Computed values

Calculations on AlScN$_2$ (P4/mmm) (+1.6% biaxial strain in the (110) plane, other dimensions held) with HSE03 yield a theoretical band-gap energy of 1.7 eV.

Calculations on ZrSc$_2$PbO$_6$ (R32) (at 16 GPa) with DFT (r2SCAN) yield a theoretical band-gap energy of 2.5 eV.

With DFT (PBEsol), we obtain for Ti$_3$Ba$_4$O$_{10}$ (Cmce) (at 6 GPa) a theoretical band-gap energy of 1.8 eV.

With DFT (PBE), we obtain for TiZrO$_4$ (C2/m) (-1.5% biaxial strain in the (001) plane) a theoretical band-gap energy of 2.7 eV. Measurements on unstrained TiZrO4 (alloy, Pbcn) find a band gap of 3.65 eV (diffuse reflectance at room temperature).

With r2SCAN+rVV10, we obtain for PbCsI$_3$ (Pm-3m) (at 2 GPa) a theoretical band-gap energy of 1.4 eV.

With DFT (PBE), we obtain for Fe4O3S3 (R32) (at 5 GPa) (remark: not the ground state) a theoretical band-gap energy of 0.0 eV.

Calculations on Be$_3$Na$_2$S$_4$ (P-6m2) (+1.2% biaxial strain in the (0001) plane) with DFT (PBE) yield a theoretical band-gap energy of 2.4 eV.

With PBE0@PBE, we obtain for HfSiO4 (Cmmm) (at 3 GPa) a theoretical band-gap energy of 4.5 eV. Experimentally, HfSiO4 (amorphous) at ambient pressure has a band gap of 6.0 eV.

With HSE06@PBE, we obtain for SnSiO$_4$ (Cmmm) (+1.8% shear strain between [100] and [001]) a theoretical band-gap energy of 3.7 eV.

Calculations on W$_{2}$MoHfSi$_{5}$ (Cm, monoclinic) with WC yield a theoretical band-gap energy of 0.0 eV.

With DFT (PBEsol), we obtain for ordered InGa0.5Al0.5O3 (P-6m2) ((0001) biaxial strain, ε = -2.25%) a theoretical band-gap energy of 2.0 eV.

With hybrid DFT (HSE06), we obtain for cubic perovskite SnCsI$_3$ a theoretical band-gap energy of 0.8 eV.

With DFT (PBE), we obtain for Lu3ScAg4 (Im-3m) a theoretical band-gap energy of 0.0 eV.

Calculations on zincblende InP with WC yield a theoretical band-gap energy of 0.3 eV. Measurements on it find a band gap of 1.34 eV (298 K).

With DFT-LDA, we obtain for Pb5Ge11 (P3m1) (+3% biaxial strain in the (0001) plane) a theoretical band-gap energy of 0.0 eV.

Calculations on Zn$_3$CdS$_4$ (P3m1) (-1% biaxial strain in the (0001) plane) with hybrid DFT (HSE06) yield a theoretical band-gap energy of 2.8 eV. Measurements on Cd0.25Zn0.75S (alloy, P63mc) find a band gap of 3.2 eV (film, optical absorption).

Calculations on a 2D sheet of In$_2$TeSe (+2% uniaxial strain in its plane, at right angles to a shortest lattice vector) with DFT (PBEsol) yield a theoretical band-gap energy of 1.1 eV.

With PBE+D3(BJ), we obtain for Ta2Mo2S7Se (P3m1) (-0.75% biaxial strain in the (0001) plane) a theoretical band-gap energy of 0.0 eV.

With DFT (PBEsol), we obtain for Al$_8$C$_4$S$_3$O (R3m) (+1.5% biaxial strain in the (0001) plane, other dimensions held) a theoretical band-gap energy of 0.3 eV.

With HSE06@PBE, we obtain for AlGa$_3$N$_4$ (P3m1) (+0.5% biaxial strain in the (10-10) plane) a theoretical band-gap energy of 3.5 eV. Measurements on Al0.25Ga0.75N (alloy, amorphous) find an optical gap of 4.1 eV (film, from transmission cutoff near 300 nm, UV-visible transmission).

Calculations on Ta$_2$YLaO$_8$ (C2) with HSE06@PBE yield a theoretical band-gap energy of 5.9 eV.

With HSE06@PBE, we obtain for In3GaSe4 (P3m1) (-2% biaxial strain in the (0001) plane) a theoretical band-gap energy of 1.4 eV.

With PW91, we obtain for Pt$_2$Fe (P-3m1) a theoretical band-gap energy of 0.0 eV.

Calculations on ZrBr (R-3m) with vdW-DF-cx yield a theoretical band-gap energy of 0.0 eV.

With GW (G0W0@PBE), we obtain for NaAgCl2 (P4/mmm) (+1.6% biaxial strain in the (110) plane) a theoretical band-gap energy of 2.9 eV.

With hybrid DFT (HSE06), we obtain for LuCaBaAsO$_6$ (P4/nmm) a theoretical band-gap energy of 4.9 eV.

Calculations on beta-H$_2$NiO$_2$ with B3LYP yield a theoretical band-gap energy of 4.6 eV. When H2NiO2 (P-3m1) is measured, the band gap is 3.5 eV (powder, UV-Vis diffuse reflectance edge).

Calculations on TaTiSn$_2$O$_6$ (Pmm2) with DFT (r2SCAN) yield a theoretical band-gap energy of 0.0 eV.

With DFT (PBEsol), we obtain for monoclinic GaInO$_3$ (+4.5% biaxial strain in the (010) plane) a theoretical band-gap energy of 1.2 eV. Experiment gives unstrained GaInO3 (β-Ga2O3 type, C2/m) a band gap of 3.3 eV (approximate).

With SCAN, we obtain for Nb$_2$LiKO$_6$ (R3m) (+1.6% biaxial strain in the (0001) plane, other dimensions held) a theoretical band-gap energy of 2.4 eV.

Calculations on SnSiC$_2$ (P-4m2) (+1.5% biaxial strain in the (110) plane) with GW (G0W0@PBE) yield a theoretical band-gap energy of 1.4 eV.

With DFT (PBEsol), we obtain for a sheet of BiSbTe3 a theoretical band-gap energy of 0.7 eV.